Calculated properties

| crystal | space group | case | lab value | method | remark | result |
|---|---|---|---|---|---|---|
| BiIn | Fm-3m | - | - | DFT-LDA | - | bulk modulus 54 GPa |
| Cl6KSc2 | P-31m | - | - | PET-OMat-S (machine-learned potential) | - | wavenumber of the lowest-lying optical phonon at the Brillouin zone centre (negative if imaginary) -73.39 cm-1 |
| RuPd2Pt6 | Immm | - | - | PBEsol+DMFT | - | max. long-lived d moment (PM state) 0.775 μB; instantaneous d-shell moment (maximum over sites) 1.743 μB; ratio of the quasiparticle effective mass to the band mass 1.195 |
| C2Co5Ga | Immm | - | - | HSE06 hybrid DFT | - | theoretical band gap 0.00 eV |
| ilmenite CdO3Sn | - | - | - | DFT-LDA | - | volume 12.8 A^3/atom |
| C4H6Cl10Si4 | P-1 | at p = 2 GPa | C4H6Cl10Si4 (P-1) at ambient pressure: volume 18.94 Å³/atom (293 K, diffraction) | DFT-LDA | - | volume 14.9 A^3/atom |
| As3GaIn5Sb3 | Pmm2 | - | - | SCAN0 | doubtful | theoretical min. direct gap 0.405 eV |
| Al6CuNi3 | P3m1 | +0.75% shear deformation between [1-100] and [0001] | - | r2SCAN meta-GGA | - | near-Fermi-level density of states (DOS, window half-width ≈ 0.2 eV) 0.223 states/eV per atom; E_strained − E_unstrained 0.232 meV per atom; shear stress component 0.720 GPa |
| BeCu4Ge2Se6Te2Zn | Pm | (001) biaxial strain, ε = -0.8% | - | BEEF-vdW | - | volume 23.4 A^3/atom |
| BSe | R3m | - | - | HSE06 hybrid DFT | - | theoretical band gap 2.68 eV |
| CaH6LuNa | P-6 | - | - | MN15 | - | theoretical min. direct gap 6.565 eV |
| BGaIn2NP3 | P1 | (010) biaxial strain, ε = -2% | - | DFT (PBEsol) | - | E_strained − E_unstrained 8.715 meV per atom; half-trace of the in-plane stress tensor (compression negative) -4.010 GPa |
| Au3Co2Cu5Fe2 | Cm | (001) biaxial strain, ε = -1.5% | - | optB88-vdW | - | net spin moment 0.73 μ_B/atom |
| HInS | Pm | uniaxial ε_[001] = +2%, ε⊥ = 0 | - | SCAN+rVV10 | - | harmonic average of the effective mass of holes over crystal directions 2.573 m_e |
| CuAu-ordered CuInS2 | P-4m2 | +1% uniaxial strain along [110], other dimensions held | unstrained CuInS2 (chalcopyrite, I-42d): band gap 1.5 eV (298 K) | r²SCAN0 | - | theoretical band gap 2.08 eV |
| AuCu2Sc4Zn | R-3m | - | - | HSE06 hybrid DFT | - | theoretical band gap 0.00 eV |